crystal  symmetry  case  method  remark  result  lab value
orthorhombic ScLaO₃  -  (001) slab, 11.3 Å thick  HSE06+D3(BJ)-ATM  -  computed VBM–CBM gap 5.13 eV  bulk ScLaO3 (Pnma): band gap 6.0 eV (onset of optical conductivity)
cesium oxide Cs₂O  R3̄m, rhombohedral  (112̄0) slab, 6.4 Å thick  LDA  -  computed VBM–CBM gap 0.61 eV  bulk Cs2O (R-3m): band gap 2.0 eV
MgZr3  Pm-3m  -  PBEsol  doubtful  Fermi velocity averaged over the Fermi surface 2.313 10⁵ m/s  -
epsilon-FeSi-type NiSi  -  (001) slab, 11.3 Å thick  PBE  -  surface energy γ 0.80 J/m2  -
AlPO4  I-4  (100) surface, 5.1 Å film  PBEsol  -  electron affinity (EA) 3.05 eV  -
indium gallium scandium nitride InGa₂ScN₄  P4̄2m, tetragonal  -  PBEsol  -  length of lattice vector a 4.660 Å; cell length c 4.798 Å; D_calc 5.661 g cm⁻³; mean nearest-neighbour distance 2.006 Å; mean nearest-neighbour (NN) distance of indium for a coordination number of 4 2.141 Å  -
corundum-type Ti₂O₃  R3̄c, rhombohedral  -  PBE  -  atomic volume 10.5 Å³ per atom  volume 10.53 Å³/atom (diffraction)
Ca6As2I3Br3  P-4m2  -  PBEsol  -  D_calc 3.877 g cm⁻³; mean nearest-neighbour distance 2.951 Å; length of lattice vector a 6.012 Å; cell length c 11.98 Å; mean nearest-neighbour (NN) distance of iodine for a coordination number of 4 3.039 Å  -
CdZnS2  R3m  (11-20) surface, 9.9 Å film  PBEsol  -  ionisation energy 5.96 eV  -
potassium sulfide K₂S₃  Cmc2₁, orthorhombic  (100) slab, 10.7 Å thick  PBEsol  -  electron affinity (EA) 3.33 eV  -
wurtzite AlAs  -  -  PBE0  -  computed widest gap in the density of states around E_F 3.312 eV; computed ε(lowest unoccupied) − ε(highest occupied) 3.312 eV  AlAs (zincblende, F-43m): band gap 2.15 eV (300 K, indirect, excitonic gap, photoluminescence)
Ti4Ni4SiGe3  Pm  -  SevenNet-l3i5 (machine-learned potential)  -  Hill-averaged shear modulus G_H 57.56 GPa; Hill-averaged Young's modulus 154.1 GPa; maximum zone-centre vibrational frequency of the computational cell 364.6 cm^-1; mixing enthalpy with respect to Pnma TiNiGe and Pnma TiNiSi 3.688 meV/atom; Poisson's ratio ν_H in the Hill approximation 0.338; longitudinal wave velocity of the polycrystalline aggregate 5.914 km s⁻¹  -
intermetallic Zr₂PtNiSn₂  R3m, rhombohedral  neutral missing Sn atom (10-fold site), simulation box of 24 atoms  PBEsol  -  computed ε(lowest unoccupied) − ε(highest occupied) 0.000 eV  -
tantalum rhodium sulfide TaRhS₄  -  2D sheet  PBE  -  ionisation energy 5.89 eV  -
PVO₄  I4̄, tetragonal  (100) slab, 5.2 Å thick  PBE  -  ionisation energy 5.64 eV  -
Al₆AsP₂Sb₃  P31m, trigonal  -  PBE  -  E_form -0.31 eV per atom  -